Within PBE, LaB6 [Pm-3m, cubic] is found to have an a of 4.154 Å, a ρ of 4.719 g cm⁻³, a nearest-neighbor distance averaged over all atoms of 1.858 Å and a minimum interatomic distance of 1.659 Å. In experiments on it, a = 4.15 Å (D2_1 (CaB6 type)) and the density is 4.72 g/cm³ (cubic, CsCl type).

C40 CrSi2 [P6222] was studied in PBE, where its a equals 4.405 Å, its unit-cell parameter c equals 6.361 Å, its ρ equals 5.041 g cm⁻³, its nearest-neighbor distance averaged over all atoms equals 2.471 Å and its minimum interatomic distance equals 2.470 Å. Experiment gives it a = 4.428, c = 6.368 Å (diffraction) and a density of 4910 kg/m³ (C40).

The Sn(Sb) defect in AlGaAsSb [Pmm2, orthorhombic] (-3% (001) epitaxial strain ({001} in tetragonal indexing), dopant fraction 1/8) was studied in PBE, where its a equals 4.103 Å, its b lattice parameter equals 4.110 Å, its unit-cell parameter c equals 6.173 Å, its ⟨d⟩ from the doped site to its 4 NNs equals 2.618 Å and its volumetric strain based on volume per atom equals 0.471 %.

The N(O) defect (next to 4 Mg and 2 Zn) in ZnMgO2 [P4/mmm, tetragonal] (site fraction 1/16) was studied in PBEsol, where its a equals 3.020 Å, its unit-cell parameter c equals 4.197 Å, its ⟨d⟩ from the doped site to its 6 NNs equals 2.094 Å and its volumetric strain based on volume per atom equals 0.113 %.

Within PBEsol, orthorhombic GaLaO3 [Pnma, orthorhombic] is found to have an a of 5.501 Å, a b lattice parameter of 7.771 Å, a unit-cell parameter c of 5.502 Å, a ρ of 7.248 g cm⁻³, a nearest-neighbor distance averaged over all atoms of 2.064 Å and a minimum interatomic distance of 1.981 Å. In the lab, it shows a = 3.875 Å (perovskite, on the paper's own axes) and a density of 7.208 g/cm³ (perovskite, from unit-cell volume).

cubic perovskite AlYO3 was studied in PBEsol, where its a equals 3.679 Å, its ρ equals 5.464 g cm⁻³, its nearest-neighbor distance averaged over all atoms equals 1.992 Å and its average distance from Y to its 12 nearest neighbors equals 2.602 Å. Measurements on AlYO3 (Pnma) find a density of 5.37 g/cm³ (298 K, Ce-activated).

Within PBE, the Al(Si) defect (site 2 of 2) in α-Si3N4 (site fraction 1/12) is found to have an a of 7.880 Å, a unit-cell parameter c of 5.654 Å, a ⟨d⟩ from the doped site to its 4 NNs of 1.844 Å and a volumetric strain based on volume per atom of 1.729 %.

The Pb(Al) defect in AlScO3 [R3c, rhombohedral] (12.5% Pb doping) was studied in r2SCAN, where its a equals 5.149 Å, its unit-cell parameter c equals 13.56 Å, its ⟨d⟩ from the doped site to its 6 NNs equals 2.267 Å and its volumetric strain based on volume per atom equals 6.374 %.